## Cu2ThP2 [P-3m1]
HSE06 hybrid DFT results
V/N: 18 Å³ per atom
experiment: volume = 18.18 Å³/atom (diffraction)

## SnZrHf2S8 [C2/m], 2D sheet, 1-layer-thick film
r2SCAN+D3(BJ)-ATM+SOC results
conduction-band effective mass: 0.39 mₑ

## V16SiC4 [C2/m], Va_V⁰ center (site 2 of 6), 42 atoms per supercell, pure elements as reference
DFT (PBEsol) results
formation energy E_f: 4.5 eV

## BaAg2BiAs [P4/nmm], Sr substituting for Ba, 1 in 8
HSE06 hybrid DFT results
ΔE_sub: 0.4 eV

## MoTa7 [Pmmm], Vac_Ta⁰ center (site 4 of 5), Mo-rich limit, 32-atom supercell
HSE06 hybrid DFT results
remark: doubtful: it includes the strain energy of another functional's geometry
formation energy E_f: 3.9 eV

## SnTe5(100) slab [P2/m], 11.0-Å-thick slab
HSE06 hybrid DFT results
computed band-gap energy: 0.0 eV

## FeNi4 [C2/m], (100) surface, 3.6 Å film
MEAM (force field) results
γ_surf: 2.0 J/m²

## Ni2Y5Te [Fmmm], Br_Te center, site fraction 1/4
vdW-DF-cx results
mean density of states in a window of roughly ±0.4 eV centred on E_F: 0.999 states/eV per atom

## Ni2Ir(001) slab [I4/mmm], 20.6-Å-thick slab
rVV10 results
remark: doubtful: it includes the strain energy of another functional's geometry
γ_surf: 2.4 J/m²

## Cu3Au-type Pt3Ti, Sc_Pt center, 8.33% Sc substitution
r2SCAN meta-GGA results
lattice constant a: 3.949 angstrom
mean distance between the dopant and its 12 nearest neighbours: 2.825 angstrom
ΔV/V (per-atom volumes): 2.138 %

## GaInCuAgTe4 [I-4]
HSE06 hybrid DFT results
computed width of the largest electronic gap close to E_F: 1.117 eV
computed E_gap (HOMO-LUMO): 1.117 eV

## CuAu2(001) slab [I4/mmm], 5.7-Å-thick slab
DFT (PBEsol) results
work function φ: 5.1 eV

## MnNaRb2F6, (100)-oriented film, film thickness ~12 Å
DFT (PBEsol) results
net magnetic moment μ: 0.4 μB/atom

## SnRuCa(100) slab [P4/nmm], 13.5-Å-thick slab
HSE06 hybrid DFT results
mean density of states in a window of roughly ±0.2 eV centred on E_F: 0.311 states/eV per atom

## A15 W3Si, Vac_W⁰ center, Si-rich limit, 32-atom supercell
PET-OMat-S (machine-learned potential) results
formation energy E_f: 1.9 eV

## strontium orthosilicate(100) slab [P2_1/m], 10.4-Å-thick slab
r2SCAN meta-GGA results
γ_surf: 0.7 J/m²

## L21 GaMnCo2, Pt_Ga center, site fraction 1/8
r2SCAN meta-GGA results
lattice constant a: 5.727 angstrom
mean distance between the dopant and its 8 nearest neighbours: 2.486 angstrom
ΔV/V (per-atom volumes): 2.622 %

## AlIn3As2Sb2(11-20) slab [P3m1], 10.9-Å-thick slab
r2SCAN meta-GGA results
γ_surf: 0.3 J/m²

## AlScN2 [P2/m], Cd_Al center (site 2 of 2), site fraction 1/6
r2SCAN+D3(BJ)-ATM results
remark: doubtful: the moment doesn't fit the electron count, so bands are partly filled on this k-mesh
total spin moment m_s of the cell: 0.809 μB
maximum local spin moment: 0.136 μB

## CsKSeF6 [P312], neutral H interstitial, 27-atom cell
MS-PBEl results
total spin moment m_s of the cell: 1 μB
maximum local spin moment: 0.389 μB

## beta-SeO2 [Pmc21]
TASK results
computed width of the largest electronic gap close to E_F: 4.714 eV
computed E_gap (HOMO-LUMO): 4.714 eV

## MgPtAl5 [P4/mmm], Pb substituting for Al (11-fold site), 1 in 20
DFT (PBEsol) results
mean density of states in a window of roughly ±0.4 eV centred on E_F: 0.344 states/eV per atom

## Ge3AsP2 [C2/m], 2D sheet, 1-layer-thick film
r2SCAN+D3(BJ) results
CBM depth below vacuum: 3.8 eV

## CdMg2Se3 [Cc], As_Se center (site 3 of 3), 5.56% As substitution
HSE06 hybrid DFT results
computed width of the largest electronic gap close to E_F: 1.163 eV
computed E_gap (HOMO-LUMO): 0.967 eV
total spin moment m_s of the cell: 1 μB
maximum local spin moment: 0.436 μB

## In2TeS, P_S center in a sheet, site fraction 1/9
HSE12 results
remark: doubtful
ionization potential: 6.3 eV

## SnSc2MgO6, (10-10)-oriented film, around 9 Å in thickness, indices relative to the ordered structure's axes, outermost Sc exchanged for Al
r2SCAN meta-GGA results
computed band-gap energy: 1.3 eV

## Al6P2As3Sb [P3m1], Vac_Al⁰ center (site 5 of 6), 48 atoms per supercell, pure elements as reference
r2SCAN meta-GGA results
remark: doubtful
formation energy E_f: 3.7 eV

## CuRuYLa, (110)-oriented film, ~7 Å thick, outermost Cu replaced by Ag
r2SCAN meta-GGA results
mean density of states in a window of roughly ±0.2 eV centred on E_F: 0.683 states/eV per atom

## Ca2RhN2 [I4/mmm]
DFT-LDA results
mean density of states in a window of roughly ±0.2 eV centred on E_F: 0.701 states/eV per atom

## delafossite copper gallium oxide(10-10) slab [R-3m], 6.0-Å-thick slab
vdW-DF2 results
work function φ: 6.3 eV

## SnAgScS4 [Imma]
r2SCAN meta-GGA results
elastic Debye temperature θ_D: 284.8 K

## Sn2SiGe3 [I-4m2], Ge_Sn⁰ center, supercell of 30 atoms
r2SCAN meta-GGA results
average outward displacement of the defect's nearest neighbors: -0.135 angstrom
displacement d_max of the most displaced host atom: 0.149 angstrom